Computed values

Crystal & Symmetry & System & Theory & Remark & Result & observed \\
\hline
Sr2ZrGeO6 & Fm-3m & - & MACE-MPA-0 (machine-learned potential) & - & formation energy per atom -2.91 eV per atom & - \\
Zr2I3Br3 & Pm & at 1.5 GPa & DFT (LDA) & - & mean atomic volume 30.0 Å3/atom & - \\
ferroelectric lithium niobate & R3c, No. 161 & - & DFT-PBE & - & direction-averaged optical dielectric constant 5.270; mean long-wavelength refractive index 2.296; double refraction (n_e − n_o) -0.063 & electronic permittivity 4.5 (single crystal, at 1060 nm, square of refractive index at 1.06 um), refractive index 2.3 (single crystal, birefringent), size of the birefringence 0.0919 (single crystal, at 600 nm) \\
CoNi2Cu & C2/m, No. 12 & +2% equibiaxial strain in (001) & DFT-PBE & - & net magnetic moment μ 0.69 μB per atom & - \\
Hf2N2S & P-3m1 & - & DFT-PBEsol & - & mean atomic volume 14.0 Å3/atom & - \\
GeBi2Te4 & - & two-dimensional (2D) nanosheet, strained +3% along both in-plane axes & HSE06@PBE & - & E_vac − E_VBM 5.55 eV & - \\
CuBiS3 & C2/m & at 6 GPa & DFT-PBEsol & - & mean atomic volume 19.8 Å3/atom & - \\
ordered Mg0.2Zn0.8S & R3m, No. 160 & +3% equibiaxial strain in (0001) & PBE+D4 & - & hole conductivity effective mass (directional harmonic mean) 0.465 m₀ & - \\
zinc telluride (ZnTe) & P6_3/mmc, No. 194 & - & SevenNet-0 (machine-learned potential) & - & mean atomic volume 24.5 Å3/atom & ZnTe (F-43m): volume 28.22 Å³/atom (diffraction) \\
Cu2Ga2SSe3 & C2, No. 5 & - & DFT (LDA) & - & ⟨d⟩ from the Ga site to its 4 NNs 2.379 Å & - \\
Ba2ZrSnO6 & P4/mmm & -3% uniaxial strain along [001] & DFT-PBEsol & - & average transverse strain 0.717 % & - \\
B2S2Te & I41md & -3.6% uniaxial strain along [110] & GW (G0W0@PBE) & - & calculated minimum direct band gap 2.506 eV & - \\
Au4AgIn2Sn & Pmm2, No. 25 & - & DFT (LDA) & - & DOS within ~0.2 eV of E_F 0.320 states/eV per atom & - \\
ScCu2GaO4 & P-3m1 & - & DFT-PBE & - & calculated E_g 0.87 eV & - \\
TmZrSb & I4/mmm, No. 139 & uniaxial strain ∥ [110]: +3.6% & DFT-PBEsol & - & mean atomic volume 25.4 Å3/atom & - \\
Sr2PbRuO6 & P4/mmm, No. 123 & - & SevenNet-0 (machine-learned potential) & - & Hill shear modulus 48.15 GPa; polycrystalline Young's modulus (Hill) 127.0 GPa; C11 191.5 GPa; C12 107.8 GPa; C13 66.11 GPa; C33 192.2 GPa & - \\
Pb4GeSeTe4 & R3m & +1.6% biaxial strain in the (0001) plane, other dimensions held & DFT-PBEsol & doubtful & CBM effective mass 0.85 m₀ & - \\
Ca3BN2Br3 & R32, No. 155 & (0001) in-plane biaxial strain of +3%, no out-of-plane cell relaxation & DFT-PBEsol & - & strain energy E_s 6.744 meV/atom; average in-plane normal stress (+ tensile, − compressive) 1.471 GPa & - \\
HfMoSe2Te2 & - & sheet & DFT-PBEsol & - & DOS within ~0.2 eV of E_F 0.583 states/eV per atom & - \\
K2BiPb3 & R-3m, No. 166 & - & DFT-PBE & doubtful & DOS within ~0.2 eV of E_F 0.477 states/eV per atom & - \\
YGaAl2N4 & P-42m, No. 111 & - & HSEsol & - & calculated E_g 3.05 eV & - \\
Sr3CuVO6 & R-3c, No. 167 & - & PBE+U & - & formation energy per atom -2.61 eV per atom & - \\
Sb2SeTe2 & - & two-dimensional (2D) nanosheet, uniaxial Δa/a_0 = -1.5%, with a the shortest lattice vector & WC & doubtful & E_vac − E_VBM 4.82 eV & - \\
α′-Ag3In & Pm-3m, No. 221 & - & WC & doubtful & DOS within ~0.2 eV of E_F 0.318 states/eV per atom & - \\
MgIr2Ge & Fm-3m, No. 225 & - & PET-OMat-S (machine-learned potential) & - & lowest q = 0 optical phonon frequency ν_opt (minus sign if imaginary) 138.7 1/cm & - \\
2H-germanium carbide & - & - & GFN1-xTB (tight binding) & - & calculated minimum direct band gap 2.983 eV & - \\
L12 LaPd3 & Pm-3m & - & DFT-PBE & - & DOS within ~0.2 eV of E_F 0.247 states/eV per atom; mean Fermi speed 7.408 10⁵ m/s; Drude ħω_p (rms average over x, y and z) 4.458 eV; bulk resistivity × MFP, directional mean 19.10 10⁻¹⁶ Ω m² & - \\
Li2MgPb & Fm-3m, No. 225 & - & DFT-PBEsol & - & mean atomic volume 19.1 Å3/atom & volume 19.49 Å³/atom (diffraction) \\
PtNi5 & Cmmm, No. 65 & spin polarization neglected & DFT-PBEsol & doubtful: it includes the strain energy of another functional's geometry & total energy relative to the FM-initialised calculation 41.20 meV per Ni atom & - \\
TiNiCo2Si2 & P2_1/c, No. 14 & under +2.4% shear between [100] and [010] & DFT-PBEsol & - & mean nearest-neighbor separation 2.294 Å; shortest Ti–neighbor distance in the first coordination shell 2.557 Å; d_max from Ti to its first coordination shell 2.798 Å & - \\
GaAlBN3 & P3m1 & - & DFT-PBEsol & - & mean atomic volume 9.3 Å3/atom & - \\
germanium selenide (GeSe) & - & two-dimensional (2D) nanosheet, strained +2% along both in-plane axes & DFT (LDA) & - & E_vac − E_VBM 4.74 eV & - \\